{"compound": "Li6Mo2Te3Se4", "space_group": "P312", "method": "r2SCAN+rVV10", "volume per atom [Å3/atom]": 21}
{"compound": "tetragonal Ga6 K1 Pt1", "space_group": "P4/mmm, #123", "system": "(100)-oriented surface", "method": "r²SCAN", "surface energy [J/m2]": 0.8}
{"compound": "monoclinic Cu3 Na1 O6 Sn2", "space_group": "C2/m, #12", "method": "the study of doping limits (r2SCAN, against HSE06's band edges)", "p-type pinning level E_pin − E_VBM [eV]": -0.31, "n-type dopability limit below the conduction-band minimum (CBM) [eV]": -0.16}
{"compound": "rhombohedral Ir1 O6 Sc3", "space_group": "R-3, #148", "method": "r²SCAN", "incompressibility [GPa]": 197}
{"compound": "triclinic Ca4 Ni3 O12", "space_group": "P-1, #2", "method": "r2SCAN+U+rVV10", "incompressibility [GPa]": 103}
{"compound": "orthorhombic Al18 Au17 Ga1 S36", "space_group": "Amm2, #38", "method": "HSE06", "magnetization M [μ_B/atom]": 0.0}
{"compound": "tetragonal H4 I5 In4 N1", "space_group": "P-4, #81", "method": "r2SCAN+rVV10", "formation energy per atom [eV/atom]": -0.5}
{"compound": "Ca7Mg2Te4Se5", "space_group": "R-3m", "method": "r²SCAN", "volume per atom [Å3/atom]": 29}
{"compound": "rhombohedral Mo14 O76 Se1 V14", "space_group": "R3, #146", "method": "PBE0", "electronic band gap at the PBE0 level [eV]": 2.17}
{"compound": "bcc Nb", "system": "(110)-oriented surface", "method": "r²SCAN", "vacuum work function [eV]": 4.6, "lab value": "work function 4.96 eV (single crystal, (110) face, Kelvin probe force spectroscopy)"}
{"compound": "Zr2GeIrTe2", "space_group": "P-4m2", "method": "GGA-PBEsol", "ρ [g/cc]": 9.38, "energy relative to competing phases [meV atom⁻¹]": 132, "density of states at the Fermi energy [per eV per atom]": 0.35}
{"compound": "tetragonal Ge2 Hf2 Sb1 Te1", "space_group": "P4mm, #99", "method": "r²SCAN", "volume per atom [Å3/atom]": 21}
{"compound": "tetragonal Bi2 O1 Sr4", "space_group": "I4/mmm, #139", "method": "G0W0@r2SCAN (with r2SCAN's spin-orbit coupling added)", "calculated G0W0+SOC direct band gap [eV]": 1.52, "calculated G0W0+SOC direct–fundamental gap difference [eV]": 0.10}
{"compound": "monoclinic Bi1 O40 Ta7 Tc1 V7", "space_group": "Cm, #8", "method": "r2SCANh", "calculated electronic band gap [eV]": 2.7}
{"compound": "Zr2CN", "space_group": "P4/nmm", "method": "r²SCAN", "volume per atom [Å3/atom]": 13}
{"compound": "LuZrCo2Si2", "space_group": "P21/m", "system": "(10-1) surface, no spin", "method": "GGA-PBEsol", "vacuum work function [eV]": 3.2}
{"compound": "Hf15NbGe16", "space_group": "Cm", "method": "r²SCAN", "magnetization M [μ_B/atom]": 0.0}
{"compound": "orthorhombic Hf1 La2 O8 Rb4 Sr1", "space_group": "Cmce, #64", "system": "(001)-oriented surface", "method": "r2SCAN+rVV10", "ionization energy (IE) calculated with a semilocal XC functional [eV]": 1.45, "electron affinity χ from a semilocal functional [eV]": -2.28}
{"compound": "triclinic Hf5 O24 Sn7", "space_group": "P1, #1", "method": "r2SCAN+rVV10", "ρ [g/cc]": 8.13, "energy relative to competing phases [meV atom⁻¹]": 32, "crystal binding energy relative to isolated atoms [eV/atom]": 6.22}
{"compound": "orthorhombic Al2 Cs1 Cu1 Se4", "space_group": "Ima2, #46", "system": "(100)-oriented surface", "method": "r²SCAN", "ionisation energy [eV]": 3.0}
{"compound": "cubic ordered Mg0.25Zn0.75O", "space_group": "Pm-3m, #221", "system": "ion: O, by: vacancy, directions: 3", "method": "HSE06 (on a learned potential's structures, which DFT didn't relax again where its forces were small, with any size correction from that potential's own relaxations, and in HSE06's lattice)", "remark": "here with no correction for the supercell's size", "O vacancy migration barrier for 3D diffusion (HSE06) [eV]": 1.78}
{"compound": "orthorhombic B6 Li1 Si1", "space_group": "Cmce, #64", "system": "gap: HSE06, wavelength: 589, thickness: 500", "method": "r2SCAN with independent particles and HSE06's gap", "spread of the absorption onset energy E_onset between polarisations [eV]": 0.04, "α(589 nm) [per μm]": 0.00, "theoretical maximum solar cell efficiency for a film 500 nm thick [%]": 4.6, "ion-clamped dielectric constant within the independent-particle approximation (IPA)": 7.78}
{"compound": "monoclinic As2 Mg2 O7", "space_group": "P2_1/c, #14", "method": "r²SCAN", "calculated smallest valence-to-conduction band separation at the same k-point [eV]": 3.79}
{"compound": "orthorhombic Ag3 Ca5 Pd24", "space_group": "Cmm2, #35", "method": "r²SCAN", "ρ [g/cc]": 9.72, "crystal binding energy relative to isolated atoms [eV/atom]": 3.99, "density of states at the Fermi energy [per eV per atom]": 0.946}